{"compound": "CdYAl", "space_group": "P63/mmc", "method": "HSEsol+SOC", "theoretical band gap [eV]": 0.00}
{"compound": "AlCuRh2", "space_group": "No. 123", "method": "DFT-HSE06", "theoretical band gap [eV]": 0.00}
{"compound": "Au4Cr", "space_group": "No. 87", "method": "HISS", "remark": "not the ground state", "theoretical band gap [eV]": 0.00}
{"compound": "calcium sulphide", "space_group": "No. 194", "method": "DD-PBE0", "theoretical band gap [eV]": 4.01, "expt.": "CaS (Fm-3m): band gap = 4.4 eV"}
{"compound": "RaNa4P2", "space_group": "No. 166", "system": "-1% [1-100] uniaxial strain", "method": "N12-SX", "theoretical band gap [eV]": 1.42}
{"compound": "B2 cobalt aluminide", "space_group": "No. 221", "system": "+3% shear deformation between [001] and [110]", "method": "DFT-HSE06", "theoretical band gap [eV]": 0.00, "expt.": "unstrained CoAl (Pm-3m): band gap = 0 eV (metallic, no gap)"}
{"compound": "BiSbTe3", "space_group": "P2/m", "method": "HISS+SOC", "remark": "doubtful: the k-points may have missed a band edge, or a crossing of bands", "theoretical band gap [eV]": 0.23}
{"compound": "GaTe", "space_group": "R-3m", "system": "+1.5% uniaxial strain along [11-20], other dimensions held", "method": "TPSS", "theoretical band gap [eV]": 0.19, "expt.": "unstrained GaTe (C2/m): band gap = 1.66 eV (298 K)"}
{"compound": "rock-salt zinc(II) oxide", "system": "-1.5% [111] uniaxial strain", "method": "DFT-r2SCAN", "theoretical band gap [eV]": 1.59, "expt.": "unstrained ZnO (P63mc): band gap = 3.2 eV (bulk)"}
{"compound": "IrTeBr", "space_group": "P3m1", "system": "on the lattice of IrTeCl", "method": "r2SCAN0", "theoretical band gap [eV]": 2.49}
{"compound": "Ni2ScCaAs2", "space_group": "No. 164", "system": "in the CaYNi2As2 lattice", "method": "optB86b-vdW", "theoretical band gap [eV]": 0.00}
{"compound": "TiMoSi2", "space_group": "C2/m", "method": "DFT-r2SCAN", "theoretical band gap [eV]": 0.00}
{"compound": "Zn2CaSO6", "space_group": "No. 148", "method": "DD-r2SCANH", "theoretical band gap [eV]": 6.15}
{"compound": "K2Rb3CsAs2", "space_group": "No. 156", "system": "uniaxial [0001] strain of +2%, laterally clamped", "method": "DFT-HSE06", "theoretical band gap [eV]": 0.49}
{"compound": "beta′-molybdenum(VI) oxide", "system": "+2% (001) biaxial strain, out-of-plane dimension fixed", "method": "DFT-PBEsol", "theoretical band gap [eV]": 1.16, "expt.": "unstrained MoO3 (orthorhombic layer structure, Pbnm, Pnma): band gap = 3.05 eV (298 K)"}
{"compound": "kesterite Cu2ZnSnSe4", "space_group": "I-4", "system": "at 3 GPa", "method": "DFT-HSE06", "theoretical band gap [eV]": 0.90, "expt.": "Cu2ZnSnSe4 (I-4) at ambient pressure: band gap = 1.0 eV"}
{"compound": "LaSrS2F", "space_group": "No. 129", "method": "DFT-HSE06", "theoretical band gap [eV]": 1.15}
{"compound": "Mg5S4Se", "space_group": "No. 160", "method": "DFT-HSE06", "theoretical band gap [eV]": 3.73}
{"compound": "AlGaIn2Sb3P", "space_group": "No. 1", "method": "DFT-HSE06", "theoretical band gap [eV]": 0.93}
{"compound": "Pd4NbHf", "space_group": "No. 47", "system": "in the TaNbPd4 lattice", "method": "DFT-HSE06", "theoretical band gap [eV]": 0.00}
{"compound": "SnRu2Mn", "space_group": "No. 166", "system": "in the MnRu2Ga lattice", "method": "DFT-HSE06", "theoretical band gap [eV]": 0.00}
{"compound": "Mg3HgSe3Te", "space_group": "No. 156", "system": "(11-20) biaxial strain, ε = -2.4%", "method": "DFT-HSE06", "theoretical band gap [eV]": 1.29}
{"compound": "Al6Cu2YLa", "space_group": "No. 38", "method": "mBEEF", "theoretical band gap [eV]": 0.00}
{"compound": "Zn3Sb6Se2S", "space_group": "No. 8", "method": "B3LYP", "theoretical band gap [eV]": 1.10}
{"compound": "Ca3PbF8", "space_group": "Pm-3m", "system": "-0.8% biaxial strain in the (001) plane", "method": "B3PW91", "theoretical band gap [eV]": 6.83}
{"compound": "AlBP2", "space_group": "No. 160", "method": "DFT-PBEsol", "theoretical band gap [eV]": 0.35}
{"compound": "FeLaBa2O6", "space_group": "No. 225", "method": "LC-ωPBE", "remark": "not the ground state", "theoretical band gap [eV]": 7.62}
{"compound": "yttrium oxyfluoride", "space_group": "No. 216", "system": "in the LaOF lattice", "method": "MS2", "theoretical band gap [eV]": 5.00, "expt.": "unstrained YOF (R-3m): band gap = 7.2 eV (powder)"}
{"compound": "AuRb5O2Te", "space_group": "No. 123", "method": "HISS", "theoretical band gap [eV]": 2.75}
{"compound": "HgGa2S2Se2", "space_group": "C2", "system": "at 3 GPa", "method": "DFT-HSE06", "theoretical band gap [eV]": 2.27}
{"compound": "Rh4Pt3Ir", "space_group": "No. 166", "system": "at 3 gigapascals", "method": "r2SCAN+SOC", "theoretical band gap [eV]": 0.00}
{"compound": "B3N2P", "space_group": "C222", "system": "at 3 GPa", "method": "LC-ωPBE", "theoretical band gap [eV]": 7.49}